First-principles data

r²SCAN predicts that cobalt mononitride (F-43m) ([110] axis strained uniaxially by -3%) has a volume per atom of 9.3 A^3/atom.

optB88-vdW predicts that strontium monosilicide (R-3m) has a volume per atom of 30.1 A^3/atom. Experiment gives SrSi (Cmcm) a volume of 27.64 Å³/atom (diffraction).

rVV10 gives NbMoSeTe3 (P3m1) a volume per atom of 26.1 A^3/atom.

SCAN+rVV10 predicts that CaSnPbTe3 (Imm2) has a volume per atom of 32.8 A^3/atom.